[r2SCAN0] SrCaPb₂Te₄ [P2/m, no. 10]: computed bandgap energy = 2.93 eV
[PBE0] HgZn₄Se₄Te [Cm, no. 8]: computed bandgap energy = 0.86 eV
[HSE12s] AgInTeSe [P21]: computed bandgap energy = 0.70 eV
[MS0] Hf₂TiN [Immm, no. 71], (010) facet, 6.1 Å thick: computed bandgap energy = 0.00 eV
[HSE06] ordered ZrIn₀.₅Al₀.₅ [I4/mmm, no. 139], (100) facet, 6.5 Å thick: computed bandgap energy = 0.00 eV
[LDA] chromium monogermanide (CrGe) [P6/mmm, no. 191], (101̄0) facet, 5.7 Å thick: computed bandgap energy = 0.00 eV
[PBEsol] Ti₂InN MAX phase, (101̄0) facet, 10.6 Å thick: computed bandgap energy = 0.00 eV [lab value: bulk Ti2InN (Cr2AlC type, P63/mmc): band gap 0 eV (a metal, no gap)]
[HSE06] ScRuIn, (10-10) film, about 11 Å thick (on the ordered crystal's own axes), with Ge for the outermost In: computed bandgap energy = 0.00 eV
[PBEsol] tetragonal yttrium lithium fluoride: computed bandgap energy = 8.01 eV [lab value: band gap 10.48 eV]
[LDA] potassium trifluoroargentate(II) (KAgF₃) [Pm3̄m, no. 221]: computed bandgap energy = 0.00 eV
[N12-SX] Ca2Cu2PAs [P-6m2], (11-20) surface, 4.1 Å film: computed bandgap energy = 1.63 eV
[HSE06+D3] MnS6F2 [C2/m], sheet, 2 layers (remark: not the ground state): computed bandgap energy = 2.73 eV
[HSE06] Hf2O, (001) film, about 8 Å thick, with Zr for the outermost Hf: computed bandgap energy = 0.00 eV
[HSE06] CaCu₂Si [P6₃/mmc, no. 194], (101̄0) facet, 10.5 Å thick: computed bandgap energy = 0.00 eV
[HSE06] Zr₅Fe₄Rh [P4/mmm, no. 123], (101) facet, 6.2 Å thick: computed bandgap energy = 0.00 eV
[HSE06] GaAl4N5 [I-4]: computed bandgap energy = 4.61 eV
[HSE06] ZrCr₆Ge₆ [P6/mmm, no. 191], (101̄1) facet, 11.5 Å thick: computed bandgap energy = 0.00 eV
[HSE03] Ta₂AlO₆ [P4₂/mnm, no. 136], (100) facet, 9.3 Å thick: computed bandgap energy = 1.52 eV
[r2SCAN0] Ba₂CrF₆ [Cmce, no. 64]: computed bandgap energy = 5.28 eV
[PBEsol] CaTl₂I₄ [C2/m, no. 12], (100) facet, 6.5 Å thick: computed bandgap energy = 2.59 eV
[HSE06+D3] GeSbSe [C2/m]: computed bandgap energy = 0.64 eV
[HSE06] Sc₂InN₃ [P4/nmm, no. 129], (100) facet, 6.4 Å thick: computed bandgap energy = 0.82 eV
[HSE06] CeOsSi₃ [I4mm, no. 107], (100) facet, 6.2 Å thick: computed bandgap energy = 0.00 eV
[PBEsol] BaCdOS [P6₃mc, no. 186]: computed bandgap energy = 1.85 eV
[HSE06] famatinite-type In₀.₂₅Ga₀.₇₅N: computed bandgap energy = 2.17 eV [lab value: In0.25Ga0.75N (alloy, P63mc): band gap 2.55 eV (film, 105 nm, 295 K, optical transmission)]
[HSE06] SrAg₅Se₄ [Immm, no. 71], (100) facet, 4.2 Å thick: computed bandgap energy = 0.00 eV
[HSE06] Sr2Sb2O7 [Cmc21]: computed bandgap energy = 0.74 eV [lab value: Sr2Sb2O7 (weberite, Imma): band gap 4.0 eV]
[PBEsol] VRh₃ [P6₃/mmc, no. 194], (0001) facet, 10.7 Å thick: computed bandgap energy = 0.00 eV
[HSE06] In₃AsSb₂ [Cmc2₁, no. 36]: computed bandgap energy = 0.00 eV
[HSE06] Fe₃CoPt₄ [P4/mmm, no. 123], (110) facet, 9.5 Å thick: computed bandgap energy = 0.00 eV
[r2SCAN] Fe₂TeSeS₂ [Pm, no. 6]: computed bandgap energy = 0.00 eV
[HSE06] HfVO₄ [C2/m, no. 12], (100) facet, 12.1 Å thick: computed bandgap energy = 3.04 eV